- Cs$_2$TlCuTiTe$_4$ in #19, temperature: 300: Boltzmann equation in PET-MAD, on a structure that the potential relaxed and DFT didn't average lattice thermal conductivity at room temperature from the Boltzmann transport equation with a machine-learned potential 0.22 W/m·K, lattice contribution to the thermal conductivity at room temperature, maximum over all directions (Boltzmann transport, machine-learnt potential) 0.31 W/m·K, MLIP-BTE phonon thermal conductivity at room temperature, minimised over all directions 0.17 W/m·K, MLIP-based Boltzmann-transport lattice thermal conductivity anisotropy (highest/lowest direction) at room temperature 1.76, κ$_L$,avg (300 K, isotopically pure, BTE, MLIP) 0.23 W/m·K, average phonon linewidth-to-frequency ratio at room temperature from the Boltzmann transport equation with a machine-learned interatomic potential 5.38 %
- alpha-terbium metaborate: PBEsol PBEsol orientation-averaged coefficient of linear thermal expansion α at room temperature in the full quasiharmonic approximation 9.5 ppm/K, absolute ratio of negative- to positive-Grüneisen mode contributions to thermal expansion at room temperature (PBEsol) 0.00 %, minimum principal thermal expansion coefficient at room temperature (PBEsol) -2.5 ppm/K, largest eigenvalue of the PBEsol thermal expansion tensor α$_{ij}$ at room temperature 18.8 ppm/K
- LaSnSe in P4/nmm: rev-vdW-DF2 magnetic moment 0.00 μB per atom
- K3NaO in Pm-3m: r2SCAN shear modulus μ 9 GPa, E 22 GPa
- Sr2PaP3 in C2/m: DD-RSH-CAM with spin-orbit coupling theoretical excess of the smallest direct bandgap over the fundamental bandgap at the DD-RSH-CAM level 0.16 eV
- Hg2W3MoSe6S2 in P-3m1: HSE06 theoretical direct band gap 0.67 eV
- tungsten diselenide in #160: HSE06+D3 atomic volume 19.0 Å^3/atom; vs measured: WSe2 (P63/mmc): volume 20.26 Å³/atom (diffraction)
- NaLi$_{11}$Ag$_6$BiSb$_5$ in #25: r2SCAN theoretical band-gap energy 0.32 eV